DFT results

Bi2CoTcO6 [C2/c] by r2SCAN+U -> cell volume per atom 13 Å3/atom
USi2 [I41/amd] by r2SCAN -> cell volume per atom 19 Å3/atom [experiment: volume = 18.14 Å³/atom (diffraction)]
La2Ir2Sn [P4/mbm] by r2SCAN+rVV10 -> cell volume per atom 23 Å3/atom
Y2Ta3Si4 [P2_1/c] by r2SCAN -> cell volume per atom 18 Å3/atom
La2Pd3Cd [Pmc2_1] by r2SCAN -> cell volume per atom 23 Å3/atom
cryolite-type Na3YF6 by r2SCAN+rVV10 -> cell volume per atom 14 Å3/atom
Cu7GaAl4 [C2/m] by r2SCAN -> cell volume per atom 14 Å3/atom
CuBS2 [I-42d] by PBEsol -> cell volume per atom 14 Å3/atom
Ca3Al2O6 [R-3] by r2SCAN -> cell volume per atom 14 Å3/atom [experiment: Ca3Al2O6 (Pm-3m): volume = 13.43 Å³/atom (diffraction)]
LiBiS2 [R-3m] by r2SCAN+rVV10 -> cell volume per atom 21 Å3/atom
Y16Bi15CrO48 [P1] by r2SCAN -> cell volume per atom 16 Å3/atom
Ti5GeSb2 [I4/mcm] by r2SCAN -> cell volume per atom 18 Å3/atom